Calculated properties

Task: estimate the revPBE+D3 result for beta-NiS (remark: D3 may have made this false).
Answer: spin moment of Ni 0.00 μB
When NiS (NiAs type, P63/mmc) is measured, the ordered moment is 1.7 μB (for Ni, low-temperature phase, approximate).

Task: estimate the revTPSS result for rock-salt ZrC [Fm-3m].
Answer: volume 12.9 Å³/atom
In the lab, it shows a volume of 12.98 Å³/atom (298 K, diffraction).